Crystal; Space group; Case; Theory; Theoretical band gap [eV]; lab value
CaInSn; P63/mmc; -; HSE06 hybrid DFT; 0.0; -
AgCuCdSiSe4; I-4; -; WC; 0.2; -
MnFe2Co4Pt2; P3m1; +2% biaxial strain in the (0001) plane; HSE06 hybrid DFT; 0.0; -
Pb3HgSe2Te2; R-3m; -; HSE06 hybrid DFT; 0.7; -
orthorhombic CaVO3; -; -; HSE06 hybrid DFT; 0.0; -
chalcopyrite-type zinc tin antimonide; -; -; HSE06 hybrid DFT; 0.5; band gap = 0.4 eV (chalcopyrite, 298 K)
CdSnSeTe; P63mc; -; HSE06 hybrid DFT; 0.8; -
ordered WGe0.5Sn1.5; Cm; strained +4.5% in shear between [010] and [001]; revTPSS; 0.0; -
AgBr4; C2/m; -; SCAN+rVV10; 0.0; -
BaSrScBiO6; R3; -; DD-r2SCANH; 4.4; -
HgZn6Te7; R3m; -; GGA-PBEsol; 0.5; -
C4H10N2O4; P212121; at p = 2 GPa; rVV10; 4.7; C4H10N2O4 (P212121) at ambient pressure: optical gap = 5.1 eV (single crystal, UV-vis absorbance and diffuse reflectance edge)